First-principles data

| compound | space group | system | theory | remark | result | experimental value |
|---|---|---|---|---|---|---|
| orthorhombic CePt | Cmcm, No. 63 | - | r2SCANh | - | average volume per atom 24.5 A^3/atom | volume = 23.78 Å³/atom (diffraction) |
| W | Im-3m | - | HSE06+D3 | - | θD 416 K | Debye temperature = 310 K (3-layer polytype, calorimetric, Debye curve fitted where Cm = half of 3R) |
| Bi2MnTe4 | R-3m | - | optB88-vdW | - | K0 32 GPa | - |
| beta-lithium aluminide | - | - | SCAN | - | average volume per atom 15.9 A^3/atom | - |
| monoclinic Na7Co2O6 | C2/c, No. 15 | - | r2SCAN+D3 | - | unit-cell edge length a 14.425 angstrom; b-axis lattice constant 5.669 angstrom; c-axis lattice parameter 10.450 angstrom; unit cell parameter beta 105.61 deg | - |
| monoclinic RbAuI3 | C2/m, No. 12 | - | r²SCAN | - | computed E_gap 0.84 eV | band gap = 1.11 eV (distorted double perovskite, monoclinic, powder absorption spectroscopy) |
| cubic Li2ZnGe | F-43m, No. 216 | on the r2SCAN structure | CAM-B3LYP | - | computed E_gap 2.56 eV | - |
| calcium ferrite-type strontium indate | - | on the r2SCAN structure | LC-ωPBE | - | computed minimum vertical gap between the valence and conduction bands 8.86 eV | band gap = 3.6 eV (tunnel structure) |
| AuCu3-type LaPd3 | - | - | GGA-PBE | - | E_form -0.80 eV/atom | - |
| orthorhombic barium orthosilicate | - | on the r2SCAN structure | diffusion Monte Carlo | - | cohesive energy E_coh 6.10 eV/atom | - |
| orthorhombic EuCdGeS4 | Ama2, No. 40 | on the r2SCAN structure | PBE0 | - | computed minimum vertical gap between the valence and conduction bands 2.85 eV | band gap = 2.5 eV (orthorhombic) |
| hexagonal Mn5Si3 | P63/mcm | - | B3LYP | - | unit-cell edge length a 7.115 angstrom; c-axis lattice parameter 4.970 angstrom | a = 6.91, c = 4.814 Å (Mn5Si3 type) |
| 1T-tin disulfide | - | - | BLYP | it relaxed far from the starting structure; of the electrons alone, at long wavelengths | refractive index n 2.02; birefringence magnitude 0.943 | refractive index = 2.72 (CdI2 type, single crystal, at 2100 nm, in the basal plane, 300 K, reflectivity), size of the birefringence = 0.69 (CdI2 type, single crystal, at 690 nm) |
| orthorhombic indium vanadate | - | - | optB88-vdW | - | average volume per atom 13.8 A^3/atom | volume = 13.53 Å³/atom (diffraction) |
| alpha-CdSO4 | Pmn21 | - | r2SCAN0 | - | computed E_gap 6.61 eV | - |
| helvine (Be3Mn4Si3O12S) | - | - | AM05 | - | unit-cell edge length a 8.244 angstrom | a = 8.29 Å (helvite, approximate, natural mineral) |
| CaC2 | I4/mmm | - | GGA-PBE | - | average volume per atom 16.1 A^3/atom | CaC2 (P-1): volume = 16.32 Å³/atom (diffraction) |
| rhombohedral K3B6O10Cl (KBOC) | R3m, No. 160 | on the r2SCAN structure | mTASK | - | computed E_gap 9.48 eV | - |
| monoclinic NiWO4 (nickel tungstate) | P2/c, No. 13 | on the r2SCAN structure | HSE | on the structure from r²SCAN, of the electrons alone, at long wavelengths | refractive index n 2.23; birefringence magnitude 0.126 | - |
| triclinic K2Mo2O7 (potassium dimolybdate) | P-1, No. 2 | - | PBE+D3 | - | electronic contribution to the dielectric constant 3.27 | - |
| orthorhombic KVO3 (potassium metavanadate) | Pbcm, No. 57 | - | r²SCAN | - | average volume per atom 15.7 A^3/atom | volume = 15.87 Å³/atom (diffraction) |
| chalcopyrite CuAlS2 | I-42d | - | BEEF-vdW | - | isotropic shear modulus 34.6 GPa; isotropic Young's modulus 89.9 GPa; isotropic Poisson's ratio 0.300; C11 102 GPa; C12 57.9 GPa; C13 61.9 GPa | - |
| cubic MnGa4 | Im-3m, No. 229 | - | MS2 | - | unit-cell edge length a 5.536 angstrom | a = 5.596 Å (cubic PtHg4 type, 300 K, powder X-ray diffraction) |
| orthorhombic CeRhAs | Pnma, No. 62 | - | r2SCAN+D4 | - | unit-cell edge length a 7.615 angstrom; b-axis lattice constant 4.408 angstrom; c-axis lattice parameter 7.144 angstrom | a = 7.535, b = 4.308, c = 7.365 Å (diffraction, on the paper's own axes) |
| MnPS3 | C2/m | - | vdW-DF-cx | - | E_form -0.42 eV/atom | - |
| monoclinic Pb4(BO3)2(SO4) | P21/c, No. 14 | on the r2SCAN structure | PBE0 | - | computed minimum vertical gap between the valence and conduction bands 5.10 eV | band gap = 4.03 eV (monoclinic) |
| rock-salt TmTe | Fm-3m | 4f electrons in the valence | GGA-PBEsol | - | K0 46 GPa | bulk modulus = 46 GPa |
| beta-ruthenium tetraphosphide | - | - | PBE0 | - | average volume per atom 15.4 A^3/atom | volume = 15.44 Å³/atom (diffraction) |
| tetragonal Tl4CdI6 | P4/mnc, No. 128 | - | PBE+D3 | - | computed E_gap 1.99 eV | band gap = 2.8 eV (direct) |
| smithsonite (zinc carbonate) | - | - | HSE | - | E_form -1.50 eV/atom | formation enthalpy = -812.78 kJ/mol (298.15 K) |
| Pb7O4(BO3)Br3 | C2/c | - | revPBE | it relaxed far from the starting structure | unit-cell edge length a 17.499 angstrom; b-axis lattice constant 9.216 angstrom; c-axis lattice parameter 22.792 angstrom; unit cell parameter beta 99.15 deg | - |
| jalpaite (Ag3CuS2) | - | - | GGA-PBEsol | - | unit-cell edge length a 8.168 angstrom; c-axis lattice parameter 12.303 angstrom | a = 8.671, c = 11.757 Å (jalpaite, 298 K) |